vacancy-ordered double perovskite Cs2PtCl6: theory against experiment

Band gap. Calculations give 4.05 eV with HISS, 4.31 eV with GW (G0W0 from PBEsol), 2.41 eV with SCAN, 1.96 eV with DFT-PBEsol, 1.97 eV with DFT-PBE, 3.42 eV with DFT-HSE06, 4.37 eV with GW (G0W0 from PBE), 2.17 eV with r²SCAN+rVV10, 2.26 eV with rSCAN, 1.93 eV with WC, 4.22 eV with PBE0, 4.48 eV with GW (G0W0 from r²SCAN), 1.84 eV with DFT (LDA) and 1.91 eV with BLYP. Experiment gives 2.16 eV (optical gap, powder).

Density. Calculations give 4.221 g/cm³ with DFT-PBEsol, 4.15 g/cm³ with HSEsol, 4.3 g/cm³ with r²SCAN+rVV10 and 4.05 g/cm³ with DFT-r2SCAN. In the lab it is 4.197 g/cm³.

Highest zone-center phonon (calculated without LO-TO splitting). Calculations give 333.8 cm⁻¹ with DFT-PBEsol, 330.8 cm⁻¹ with DFT-r2SCAN and 333 cm⁻¹ with r²SCAN+rVV10. Experiment gives 335 cm⁻¹ (powder, Raman) and 338.9 cm⁻¹ (low-temperature Raman).

Volume. Calculations give 29.92 Å³/atom with SCAN, 33.57 Å³/atom with TPSS, 28.06 Å³/atom with vdW-DF3-opt1, 27.65 Å³/atom with WC, 32.77 Å³/atom with DFT-PBE, 30.68 Å³/atom with DFT-r2SCAN, 32.6 Å³/atom with SevenNet-l3i5 (machine-learned potential), 29.95 Å³/atom with HSEsol, 29.93 Å³/atom with LAK, 28.93 Å³/atom with r²SCAN+rVV10, 29.29 Å³/atom with optB88-vdW, 29.44 Å³/atom with DFT-PBEsol, 32.92 Å³/atom with PET-OMat-S (machine-learned potential) and 26.53 Å³/atom with DFT (LDA). In the lab it is 29.41 Å³/atom (diffraction) and 29.35 Å³/atom (diffraction).

Lattice constant a. Calculations give 10.2 Å with DFT-PBEsol and 10.32 Å with DFT-r2SCAN. Measurements give 10.215 Å (299 K, X-ray powder diffraction) and 10.19 Å (powder).